Simulation summary

| Compound | Space group | System | Method | Remark | Computed smallest direct gap [eV] | experiment |
|---|---|---|---|---|---|---|
| ordered Cs0.5Rb0.5H(11-20) surface | R-3m | 11.0 Å thin film | HSE06@PBE | - | 2.958 | - |
| Si2GeN4(010) surface | P2_1/m | 5.9 Å thin film | PBEsol | - | 1.671 | - |
| GeSi5 | Imm2 | (100) surface, 5.8 Å film, hydrogen-capped | PBE | - | 1.524 | - |
| BN | P-6m2 | two-dimensional crystal, thickness of 3 layers | PBE0@PBE | - | 6.654 | BN (hexagonal (layered), P63/mmc): smallest direct gap = 6.42 eV (film, 300 K, photocurrent excitation spectroscopy) |
| TiSiO4 | Cmmm | - | PBE | - | 1.087 | - |
| ordered WS1.5Se0.5 | Pm | two-dimensional crystal, thickness 1 layer | HSE06@PBE | - | 2.295 | - |
| BiSbTe3 | P2_1/m | two-dimensional crystal, thickness 1 layer | PBE0@PBE | - | 1.996 | - |
| ordered Ag2Se0.5Te0.5 | Pc | - | r2SCAN | doubtful: the gap is so narrow that the bands may be crossed or inverted | 0.391 | - |
| rosiaite-type CaSb2O6 | - | - | HSE06@PBE | - | 4.914 | - |
| In5GaSe6 | Cm | - | r²SCAN+D3(BJ) | - | 0.880 | - |
| cinnabar-type HgTe(10-10) surface | - | 10.9 Å thin film | HSE06@PBE | - | 1.473 | bulk HgTe (F-43m): band gap = 0.0 eV (300 K) |
| ordered Ga0.5Al0.5N | R3m | - | HSEsol | - | 3.949 | - |
| rhombohedral ZnIn2S4 | R3m | - | HSE06 | - | 1.197 | optical gap = 2.99 eV (from a fit that assumes a direct allowed transition, at 91 K, by optical absorption, on a single crystal) |
| HfZrO4 | Cmmm | (010) surface, 13.8 Å film | PBE | - | 3.557 | - |
| ferroelectric LiNbO3(11-20) surface | R3c | 5.1 Å thin film | PBEsol | - | 3.565 | bulk LiNbO3 (R3c): smallest direct gap = 3.9 eV (single crystal, 298 K, direct transition) |
| In2AlAs2Sb(100) surface | Imm2 | 8.7 Å thin film | PBE+D3 | - | 0.951 | - |
| InGaAlN3(100) surface | P2_1 | 4.9 Å thin film | HSE06@PBE | - | 1.935 | - |
| cubic Na3SbSe4 | I-43m | - | revPBE+D3(BJ) | - | 0.924 | - |
| InAs | - | film with its surfaces parallel to the (110) planes, ~9 Å thick, outermost As replaced by Sb | PBE+D3(BJ) | - | 0.653 | - |
| cubic GaAs(110) surface | - | 10.0 Å thin film | HSE03 | - | 1.641 | bulk GaAs (sphalerite, F-43m): band gap = 1.43 eV (at Γ) |
| AlBN2 | - | film with its surfaces parallel to the (11-20) planes, roughly 8 Å in thickness, a {110} face of the cubic parent, outermost aluminum substituted with arsenic | PBE | - | 2.621 | - |
| ordered Sb2Se1.5Te1.5 | Pm | - | PBE+D3 | doubtful: the gap is so narrow that the bands may be crossed or inverted | 0.108 | - |
| HfSn3S8 | P-3m1 | sheet, 1 layer | LDA | - | 0.848 | - |
| InGa2P3(010) surface | Imm2 | 17.7 Å thin film | HSE06@PBE | - | 2.163 | - |
| 2H-WTe2 | - | - | r2SCAN | - | 1.119 | - |
| InGaO3(0001) surface | R-3 | 9.4 Å thin film | HSE06@PBE | - | 3.443 | bulk InGaO3 (β-Ga2O3 type, C2/m): band gap = 3.3 eV (approximate) |
| anatase-type ZrO2(001) surface | - | 16.2 Å thin film | HSE06@PBE | - | 5.184 | bulk ZrO2 (monoclinic, P21/c): smallest direct gap = 5.3 eV (electron energy loss spectroscopy) |
| KNO3(11-20) surface | R3m | 5.5 Å thin film | PBE | - | 3.328 | - |
| Cd4HgTe5 | I-4 | (100) surface, 20.5 Å film | PBE0@PBE | - | 1.975 | bulk Cd4HgTe5 (alloy, F-43m): band gap = 1.05 eV (300 K, optical transmission) |
| Al3P2As | Imm2 | (010) surface, 11.7 Å film | PBEsol | - | 1.525 | - |
| BiIr2NbS8 | Pmn2_1 | two-dimensional crystal, thickness of 2 layers | HSE06 | - | 0.916 | - |
| SnSSe | C2/m | two-dimensional crystal, thickness of 2 layers | LDA (VWN) | - | 0.711 | - |